DFT-r2SCAN run on As4Ga2MgSn [#121] finished: volume = 25.1 Å³ per atom
HISS run on As4SiSnZn2 [#121], +1.6% (001) biaxial strain finished: volume = 23.4 Å³ per atom
DFT-PBEsol run on TiPtCuZn [I-4m2] finished: Drude plasma energy (along c) = 3.924 eV, resistivity times mean free path, ρλ (in the basal plane) = 10.84 10⁻¹⁶ Ω m², resistivity times mean free path, ρλ (along c) = 10.76 10⁻¹⁶ Ω m²
DFT-PBEsol run on Br2Cd3ClSb [#6] finished: energy of formation = -0.62 eV per atom
M06-SX run on Ga2Al3N5 [Imm2] finished: calculated smallest direct gap = 4.846 eV [observed: Al0.6Ga0.4N (alloy, wurtzite, P63mc): band gap 4.72 eV (film, 295 K, optical transmission)]
r2SCAN+D3(BJ)-ATM run on Ca2In4O3S5 [#8] finished: hole mass (harmonic mean over directions) = 0.740 m_e
DD-RSH-CAM run on Al2As3Ga2Sb [#25], -0.75% (001) biaxial strain finished: calculated band gap = 1.24 eV
DFT-r2SCAN run on Ge2Si2Sn [#160] (remark: without LO-TO splitting) finished: top optical phonon = 392 cm⁻¹
DFT-r2SCAN run on Al2CaSe6Zn2 [#1] finished: hole mass (harmonic mean over directions) = 1.143 m_e
r2SCAN+D3(BJ) run on Hf2TaMoS4Se4 [C2/m] (remark: not the ground state) finished: mean distance from the Mo site to its 6 nearest neighbours = 2.545 Å
DFT-PBEsol run on NbCu3 [P4/mmm] finished: elastic Debye temperature = 367.8 K
DFT-PBEsol run on CuIr2Rh [#119] finished: lowest optical phonon at the zone centre (negative if imaginary) = 141.7 cm⁻¹, resistivity from phonons at 300 K (in the basal plane) = 9.256 μΩ cm, resistivity from phonons at 300 K (along c) = 28.70 μΩ cm, electron-phonon coupling constant λ = 0.358, electrons' mean free path at 300 K = 6.072 nm
r2SCAN+D4 run on AlInPSb [#25], P = 1.5 GPa finished: volume = 26.4 Å³ per atom
PET-OMat-S (machine-learned potential) run on AlSiCN [P3m1] finished: energy of formation = -0.82 eV per atom
DFT-HSE06 run on Li2O [#136] finished: calculated band gap = 5.12 eV [observed: Li2O (Fm-3m): band gap 8.0 eV]
DFT (LDA) run on H6IrNaPb [#216] (remark: doubtful) finished: hole mass (harmonic mean over directions) = 2.094 m_e
DFT-PBEsol run on AgScZr2 [#99] finished: resistivity times mean free path, ρλ (mean over directions) = 12.73 10⁻¹⁶ Ω m², resistivity times mean free path, ρλ (in the basal plane) = 11.45 10⁻¹⁶ Ω m², resistivity times mean free path, ρλ (along c) = 16.40 10⁻¹⁶ Ω m², Poisson's ratio (Hill average) = 0.324, longitudinal speed of sound in a polycrystal = 4.582 km/s, transverse speed of sound in a polycrystal = 2.340 km/s
DFT-HSE06 run on Cd3Se7Zn4 [#160], +2% equibiaxial strain in (0001), other strain components zero (remark: without LO-TO splitting) finished: top optical phonon = 232 cm⁻¹
DFT (LDA) run on Mg2SeTe3Zn2 [#115], +1.5% [100]/[001] shear strain finished: energy relative to the unstrained cell = 0.333 meV/atom, shear stress = 0.260 GPa
DFT-HSE06 run on CdTe2Zn [#160] finished: calculated band gap = 1.63 eV
DFT-r2SCAN run on KLi2P [#59] finished: volume = 21.5 Å³ per atom
DFT-r2SCAN run on SbYZr [#129] finished: density = 6.549 g/cm³, mean distance to the nearest neighbour = 3.080 Å, lattice constant a = 4.311 Å, lattice constant c = 8.236 Å, mean distance from the Sb site to its 9 nearest neighbours = 3.104 Å
DFT-PBEsol run on In3GaN2As2 [Cm], +0.5% biaxial strain in the (010) plane finished: energy relative to the unstrained cell = 0.532 meV/atom, mean in-plane stress, positive in tension = 0.862 GPa
DFT-HSE06 run on Al2As3B5P4 [#160] finished: calculated band gap = 0.00 eV
MACE-MPA-0 (machine-learned potential) run on MgHgO2 [R-3m] finished: volume = 14.0 Å³ per atom
DFT-HSE06 run on CuInRu [#129] finished: volume = 15.1 Å³ per atom
DFT-HSE06 run on In2Al2P3Sb [R3m], -1% biaxial strain in the (11-20) plane finished: volume = 24.8 Å³ per atom
DFT-HSE06 run on Hg5S2Se3 [#160] finished: volume = 28.0 Å³ per atom
DFT-r2SCAN run on OSeZr [#129] (remark: without LO-TO splitting) finished: top optical phonon = 533 cm⁻¹
optB86b-vdW run on thortveitite (O7Sc2Si2) [#12], uniaxial [001] strain of +1%, laterally clamped finished: calculated band gap = 4.34 eV
DFT-PBEsol run on PbZn3TeSSe2 [Cm] finished: static permittivity = 14.9
DFT-r2SCAN run on AlH6Rb3 [#225] finished: energy of formation = -0.29 eV per atom